[hybrid DFT (HSE06)] BeO (space group Pm-3n): calculated band gap = 7.08 eV [experiment: BeO (wurtzite, P63mc): band gap 10.6 eV]